crystal & space group & case & method & mean atomic volume [Å3/atom] & experiment \\
\hline
YVSe$_4$ & I4$_1$/amd & - & r²SCAN & 27.8 & - \\
ordered NaMgAs$_{0.5}$Sb$_{0.5}$ & P4mm & - & PET-MAD-S 1.6 (machine-learned potential) & 24.9 & - \\
K$_4$ZnSb$_2$ & R$\bar{3}$m & - & PET-OMAD-S (machine-learned potential) & 41.4 & - \\
PdPtH$_6$ & R$\bar{3}$ & (10$\bar{1}$0)-plane biaxial strain: -1.6% & LDA & 7.6 & - \\
Cd2Zn3S2Te3 & R3m & at 0.5 GPa & r²SCAN & 27.0 & - \\
V & P6/mmm & - & HSEsol & 13.0 & V (Im-3m): volume = 13.88 Å³/atom (diffraction) \\
SrAlO$_3$ & Pm$\bar{3}$m & - & revTPSS & 11.0 & - \\
CsRbAuP & Ama2 & - & PET-MAD-S 1.6 (machine-learned potential) & 33.3 & - \\
Sc$_2$PbHfO$_6$ & R3 & - & SevenNet-0 (machine-learned potential) & 13.3 & - \\
Zn2GeTe4 & I-42m & -0.75% uniaxial strain along [100] & r²SCAN & 30.9 & - \\
antiperovskite Lu$_3$AlC & Pm$\bar{3}$m & - & r²SCAN & 21.0 & - \\
MgSbS$_2$Br & C2/m & - & LDA & 22.3 & - \\